Mg2Zn3S4Te in R3m, (11-20) surface, 7.9 Å film by WC → calculated E_g^dir 2.304 eV
BeCu2Br4 in I-42m, (100) surface, 5.6 Å film by sX-LDA → calculated E_g^dir 4.499 eV
ordered Hf0.75Ti0.25S0.75Se1.25 in Pm, free-standing 2D crystal, 2 layers thick by TM → calculated E_g^dir 0.361 eV
Ba2H3I in P-3m1, (11-20) facet, 6.7-Å-thick slab by r²SCAN → calculated E_g^dir 3.158 eV
GeO (germanous oxide) in Pca21 by TM → calculated E_g^dir 2.012 eV
Al2Se3 (dialuminum triselenide) in Imm2 by GW (G0W0@r2SCAN) → calculated E_g^dir 2.741 eV; vs expt.: Al2Se3 (wurtzite, P63mc): band gap 3.1 eV (298 K)
ordered InP0.2As0.4Sb0.4 in I-4m2 by HSE06 → calculated E_g^dir 0.291 eV
Al2GaPAs2 in Imm2, (010) surface, 11.9 Å film by HSE06@PBE → calculated E_g^dir 2.321 eV
HfSn2Se6 in P-31m, sheet, 2 layers by HSE06+D3 → calculated E_g^dir 1.309 eV
Ba4As2O in I4mm, (100) facet, 10.1-Å-thick slab by HSE06 → calculated E_g^dir 0.905 eV
K2Mg2Si2O7 in P-31m by HSE06 → calculated E_g^dir 7.058 eV
Zn3STe2 in Imm2, (010) surface, 12.4 Å film by HSE06 → calculated E_g^dir 2.311 eV
Sn4PtS5Se5 in Cm by HSE06+D3(BJ) → calculated E_g^dir 1.528 eV
AlGeO3 in P-31m, (10-10) facet, 16.8-Å-thick slab by PBEsol → calculated E_g^dir 3.047 eV
La2AuP2O in C2/m, (110) facet, 11.9-Å-thick slab by PBEsol → calculated E_g^dir 0.455 eV
ZnInAsSe in R3m, (11-20) facet, 16.7-Å-thick slab by HSE06 → calculated E_g^dir 1.536 eV
Mg2Pb2SnS5 in R3m, (11-20) surface, 5.9 Å film by HISS → calculated E_g^dir 1.527 eV
LaBiO4 in C2/c, (001) facet, 6.2-Å-thick slab by HSE06 → calculated E_g^dir 2.516 eV
GaAlSe3 in R3c, (11-20) facet, 9.7-Å-thick slab by GW (G0W0@r2SCAN) (remark: doubtful: the cells may differ in a second way, such as a distortion that only some of them made, so their differences needn't come from the stated change) → calculated E_g^dir 3.072 eV
YInSe3 in P21/m by r²SCAN → calculated E_g^dir 1.748 eV
MgCuInTe3 in Cm, (010) surface, 8.9 Å film by PBEsol → calculated E_g^dir 1.157 eV
CaSnO3 (calcium metastannate) in R-3, (10-11) facet, 4.5-Å-thick slab by HISS+SOC → calculated E_g^dir 4.742 eV
KAgSe in P4/nmm by PBEsol+D3(BJ) → calculated E_g^dir 0.453 eV
CsHg2InSe4 in I222, (100) facet, 13.7-Å-thick slab by HSE06 → calculated E_g^dir 2.677 eV
CaBiO3 in P21/c, (010) facet, 12.0-Å-thick slab by TM → calculated E_g^dir 2.265 eV
Zr2Sn3Se10 in C2/m by r2SCAN+D3(BJ) → calculated E_g^dir 0.916 eV
Ga5N2P3 in Imm2, (100) facet, 3.6-Å-thick slab by HSEsol → calculated E_g^dir 3.316 eV
ZrSe2 (zirconium(IV) selenide) in P-6m2, free-standing 2D crystal, 3 layers thick by rev-vdW-DF2 (remark: doubtful: the gap is so narrow that the bands may be crossed or inverted) → calculated E_g^dir 1.012 eV; vs expt.: bulk ZrSe2 (P-3m1): smallest direct gap 1.61 eV
ordered In0.2Al0.8P in I-4, (100) facet, 13.1-Å-thick slab by r²SCAN → calculated E_g^dir 1.031 eV
ordered Rb0.5Li0.5Cl in Cmcm by HSEsol → calculated E_g^dir 6.368 eV
Pd2Se3 in Cmcm, sheet, 2 layers by HSE06+D3 → calculated E_g^dir 1.258 eV
SrHOBr in P63mc by HISS → calculated E_g^dir 6.307 eV